Calculated properties

Within DFT (r2SCAN), Sc3Ni8Ag [R3m] is found to have an energy of formation of -0.4 eV/atom. MgNiGe [Pnma] was studied in DFT (r2SCAN), where its energy of formation equals -0.4 eV/atom. Na2GeS3 [P21/c] was studied in r²SCAN+rVV10, where its energy of formation equals -1.0 eV/atom. CaZn2As2 [P-3m1] was studied in r²SCAN+rVV10, where its energy of formation equals -0.8 eV/atom. Within DFT (r2SCAN), Ti6In2O [C2/m] is found to have an energy of formation of -0.8 eV/atom. Within r²SCAN+U, Li2Mn3Si2O8 [P1] is found to have an energy of formation of -2.5 eV/atom. Within hybrid DFT (HSE06), FeO (ferrous oxide) [C2/c] is found to have an energy of formation of -1.5 eV/atom. Experimentally, FeO (Fm-3m) has a formation enthalpy of -266.52 kJ/mol (298 K). Within DFT (r2SCAN), TlSr2IrO6 [P-1] is found to have an energy of formation of -1.8 eV/atom. CdF2 [P42/mnm] was studied in DFT (r2SCAN), where its energy of formation equals -2.4 eV/atom. Experimentally, CdF2 (C1 (fluorite), Fm-3m) has a formation enthalpy of -700.4 kJ/mol (298.15 K). Within DFT (r2SCAN), MgGaAlS4 [I-4] is found to have an energy of formation of -1.2 eV/atom. LiFe4Ni15 [P4/mmm] was studied in DFT (r2SCAN), where its energy of formation equals -0.1 eV/atom. Within DFT (r2SCAN), Co2FeGa [Fm-3m] is found to have an energy of formation of -0.3 eV/atom. Experiment gives it a formation enthalpy of -103.2 kJ/mol, or -0.2674 eV/atom (powder, 298 K, high-temperature direct synthesis calorimetry).